[EAM (force field)] AgAl [P4/mmm, tetragonal]: bulk modulus K = 105 GPa
[PET-MAD-S 1.6 (machine-learned potential)] C₆HfSn₅ [P31m, trigonal]: bulk modulus K = 136 GPa
[optB88-vdW] Au₇Cu [Fm3̄m, cubic]: bulk modulus K = 132 GPa
[DFT (PBEsol)] diamond cubic Si [Fd3̄m, cubic]: bulk modulus K = 94 GPa [lab value: bulk modulus = 98 GPa (diamond)]
[RPBE] ordered Zn₀.₅Cd₀.₅Te [P4̄m2, tetragonal]: bulk modulus K = 34 GPa
[DFT (PBEsol)] AgAsClIn [P3m1, trigonal]: bulk modulus K = 43 GPa
[MACE-MPA-0+D3(BJ) (machine-learned potential)] Al₂InN₅Sc₂ [R3̄m, rhombohedral]: bulk modulus K = 223 GPa
[DFT (PBE)] CdZnGeS4 [Imma]: bulk modulus K = 67 GPa
[EAM (force field)] CoNiPt₂ [I4/mmm, tetragonal]: bulk modulus K = 223 GPa
[Stillinger-Weber (force field)] Cd₂SeTe₃Zn₂ [R3m, rhombohedral]: bulk modulus K = 51 GPa
[SevenNet-l3i5 (machine-learned potential)] BaCoNiAs2 [I-4m2]: bulk modulus K = 61 GPa
[DFT (PBEsol)] ordered Ba₁.₅Sr₀.₅Bi [Immm, orthorhombic]: bulk modulus K = 28 GPa
[DFT (PBE)] AuCuNa₆O₄ [Cmmm, orthorhombic]: bulk modulus K = 39 GPa
[MACE-MPA-0 (machine-learned potential)] cubic CaO₃Sn: bulk modulus K = 150 GPa [lab value: CaO3Sn (Pnma): bulk modulus = 163 GPa (high-pressure diffraction)]
[DFT (LDA)] AgBeGaS₃ [P1̄, triclinic]: bulk modulus K = 63 GPa
[PET-OMat-S (machine-learned potential)] NbRu₃Ta₂ [P4/mmm, tetragonal]: bulk modulus K = 223 GPa